Within r2SCAN, Co2GaAl (No. 187) is found to have a net magnetization of 0.00 Bohr magnetons per atom. FeGeTe3 (No. 36) was studied in r2SCAN+rVV10, where its mean atomic volume equals 26.9 Å3/atom. AuAlP2 (P42/ncm) (no spin) was studied in r2SCAN+rVV10, where its mean atomic volume equals 23.6 Å3/atom. Within r2SCAN+rVV10, HgSn2SbAs (No. 74) is found to have a mean atomic volume of 32.1 Å3/atom. Within r2SCAN+rVV10, the (9 1 -1) Zn2SnSb2 surface (No. 12) is found to have a WF of 4.92 eV. Sn3VO5 (No. 59) was studied in r2SCAN+U+rVV10 (remark: the magnetic order is undecided), where its maximum local magnetic moment equals 0.71 Bohr magnetons, its μ_0M equals 0.00 T and its energy of the lowest non-ferromagnetic order relative to the ferromagnetic state equals 0.0 meV per magnetic atom. Within r2SCAN+rVV10, Hg2Cd3Se5 (No. 5) is found to have a volumetric mass density of 7.12 g/cm^3, a ΔE vs. competing phases of 35 meV per atom and an atomization energy per atom of 2.40 eV atom⁻¹. FeSb3O6 (No. 2) was studied in r2SCAN+U+rVV10, where its net magnetization equals 0.00 Bohr magnetons per atom. Within r2SCAN, the (2 1 1) CaMn4Fe3O12 surface (No. 204) (remark: perhaps lowered by a distortion) is found to have an E_surf of 1.08 J/m^2. Cu4HfO4 (No. 91) was studied in r2SCAN, where its formation enthalpy equals -1.52 eV atom⁻¹. Y2Mn3Ge (No. 166) was studied in r2SCAN, where its calculated band gap equals 0.00 eV. Within r2SCAN+U+rVV10, CoHfSnO6 (No. 163) is found to have a mean atomic volume of 10.9 Å3/atom. Within r2SCAN, Mn2RuSn (No. 59) is found to have an incompressibility of 128 GPa. MgZrFe4 (No. 216) was studied in PBEsol, where its shear modulus μ equals 87 GPa and its modulus of elasticity in tension equals 222 GPa. Within r2SCAN, sinoite (disilicon dinitride oxide) is found to have a shear modulus μ of 102 GPa and a modulus of elasticity in tension of 244 GPa. In the lab, Si2ON2 (Cmc21) shows a shear modulus of 90.6 GPa (polycrystal, 100% dense, ultrasonic pulse-echo overlap and resonance) and a Young's modulus of 230 GPa (ceramic, extrapolated to zero porosity, MgO additive, ultrasonic phase comparison). Cs4Au3Sn (I-43m) was studied in r2SCAN, where its mean atomic volume equals 48.0 Å3/atom.